ordered Ge0.9Si0.1 (R3m, rhombohedral) ((10-10) plane strained biaxially by +1.5%) was studied in Tersoff (force field), where its energy relative to the unstrained cell equals 5.425 meV/atom and its mean in-plane stress, positive in tension equals 2.529 GPa.
Ti2V2Si3Ge (Pm, monoclinic) was studied in PET-OMat-S (machine-learned potential), where its energy of formation equals -0.51 eV per atom.
Within DFT-PBEsol, Li2O (Pn-3m, cubic) is found to have a computed band gap of 2.80 eV. Experimentally, Li2O (Fm-3m) has a band gap of 8.0 eV.
ordered Sn0.5Ge0.5Se (Pmc21, orthorhombic) (-2% axial strain in the [100] direction) was studied in rev-vdW-DF2, where its volume equals 25.2 Å³ per atom.
Within DFT (LDA), TiSiO4 (Cmmm, orthorhombic) ((001) plane strained biaxially by -1%) is found to have a hole mass (harmonic mean over directions) of 1.547 m_e, an energy relative to the unstrained cell of 2.753 meV/atom and a mean in-plane stress, positive in tension of -5.099 GPa.
Within DFT-PBEsol, Ga5Al5C6N2 (P3m1, trigonal) (+3.6% shear deformation between [11-20] and [1-100]) is found to have an energy relative to the unstrained cell of 5.177 meV/atom and a shear stress of 3.919 GPa.
GaAl2Sb3 (I-4m2, tetragonal) (+1% axial strain in the [001] direction) was studied in MACE-MPA-0 (machine-learned potential), where its volume equals 29.9 Å³ per atom.
CuPt-ordered GaP0.5As0.5 (R3m, rhombohedral) (+0.5% axial strain in the [11-20] direction) was studied in HSE06@PBE, where its computed band gap equals 1.47 eV. Experiment gives unstrained GaP0.5As0.5 (alloy, F-43m) a band gap of 2.05 eV.
In4Ga2P3Sb3 (Cm, monoclinic) ((001) plane strained biaxially by +1.6%) was studied in PBEsol0 (remark: doubtful: the step to a band edge, which was taken from another method's bands, may not hold here), where its computed band gap equals 0.00 eV.
Ag2AuNbO4 (P-6m2, hexagonal) was studied in DFT-PBEsol, where its energy of formation equals -0.92 eV per atom.
Sn2Sb2Se5 (Cm) (+0.8% biaxial strain in the (001) plane) was studied in DFT-PBEsol, where its longest distance from Se to its first shell of neighbours equals 3.141 Å and its strain normal to the (001) plane equals -0.510 %.
bcc Fe (Im-3m) was studied in LAK, where its net moment equals 2.75 μB per atom. As measured, it has a saturation moment per atom of 2.2 μB (bcc).
2H-MoTe2 ((0001) plane strained biaxially by +2%) was studied in DFT (LDA), where its computed band gap equals 0.52 eV. As measured, unstrained MoTe2 (2H, P63/mmc) has a band gap of 0.88 eV (300 K, infrared measurement at ambient conditions).
Within rigid-ion Morse (force field), tetragonal rutile SnO2 (-0.75% axial strain in the [100] direction) is found to have a volume of 11.9 Å³ per atom. Experimentally, unstrained SnO2 (P42/mnm) has a volume of 11.91 Å³/atom (diffraction).
ordered PbS0.2Te0.8 (I4/mmm, tetragonal) (1.5 GPa) was studied in PET-MAD-S 1.6 (machine-learned potential), where its volume equals 32.4 Å³ per atom.
TiMoN (I-4m2, tetragonal) ((001) plane strained biaxially by +0.8%) was studied in DFT-r2SCAN, where its volume equals 12.0 Å³ per atom.
Within AM05+SOC, VMo2N3 (P63/mmc, hexagonal) is found to have a computed band gap of 0.00 eV.
ordered ZnS0.5Se0.5 (P3m1, trigonal) was studied in PET-OMat-S (machine-learned potential), where its volume equals 21.9 Å³ per atom.
Within DFT-PBEsol, Cr2O3 (R-3c) is found to have a lattice constant a of 4.848 Å, a lattice constant c of 13.73 Å, a density of 5.418 g/cm³, a mean distance to the nearest neighbour of 1.939 Å, a shortest distance from Cr to its first shell of neighbours of 1.939 Å and a longest distance from Cr to its first shell of neighbours of 1.999 Å. As measured, Cr2O3 (R-3c) has a = 4.959 Å (corundum, 298 K) and a density of 5.21 g/cm³ (eskolaite, 298 K).
Within DFT (LDA), NiCu2Zn (P4/mmm, tetragonal) is found to have a lowest optical phonon at the zone centre (negative if imaginary) of 174.7 cm⁻¹.
Within DFT-PBE, a 2D form of ZrSe2 (at the lattice parameters of VSe2) is found to have a mean distance to the nearest neighbour of 2.643 Å, a height between the outermost atoms of 3.598 Å and a mean distance from the Zr site to its 6 nearest neighbours of 2.643 Å.
Within DFT-PBE, ordered CdS0.5Se0.5 (Pm, monoclinic) (uniaxial strain ∥ [100]: -1.5%, transverse dimensions constant) is found to have a computed smallest direct gap of 0.822 eV.
Within DFT (LDA), zinc-blende InAs (F-43m) (-1.5% uniaxial strain along [111]) is found to have a lattice constant a of 6.013 Å, a density of 5.798 g/cm³, a mean distance to the nearest neighbour of 2.595 Å, a shortest distance from In to its first shell of neighbours of 2.595 Å, a longest distance from In to its first shell of neighbours of 2.607 Å and a mean transverse strain of 0.394 %. Measurements on unstrained InAs (cubic, F-43m) find a density of 5.667 g/cm³ (300 K). Measurements on unstrained InAs (zinc blende, F-43m) find a = 6.05 Å.
Within MACE-MPA-0+D3(BJ) (machine-learned potential), Hf2ZrSnS8 (I-42m, tetragonal) is found to have a volume of 20.2 Å³ per atom.
ScLuTa2O8 (P2) was studied in mBJ, where its computed band gap equals 5.08 eV.
Al8C3Sn3 (C2/m) (at 7.5 GPa) was studied in DFT-PBE, where its density of states within about 0.4 eV of the Fermi level equals 0.251 states/eV per atom.
CoPd (R-3m, rhombohedral) was studied in PW91, where its volume equals 13.4 Å³ per atom.
Within DFT-r2SCAN, LaFeAl2O6 (Fm-3m, cubic) (remark: not the ground state) is found to have a volume of 10.2 Å³ per atom.
alpha-SnCN2H5I3 (Amm2) was studied in DFT-PBEsol, where its computed smallest direct gap equals 0.474 eV.
rock-salt HfC ((001) plane strained biaxially by +2%) was studied in PET-OMAD-S (machine-learned potential), where its volume equals 12.7 Å³ per atom.
LaLuAl2O6 (Imm2, orthorhombic) was studied in DFT-PBEsol (remark: doubtful), where its hole mass (harmonic mean over directions) equals 0.996 m_e.
In2Al5P7 (R3m, rhombohedral) (at the lattice parameters of In2Ga5P7) was studied in DFT-PBE, where its hole mass (harmonic mean over directions) equals 0.350 m_e.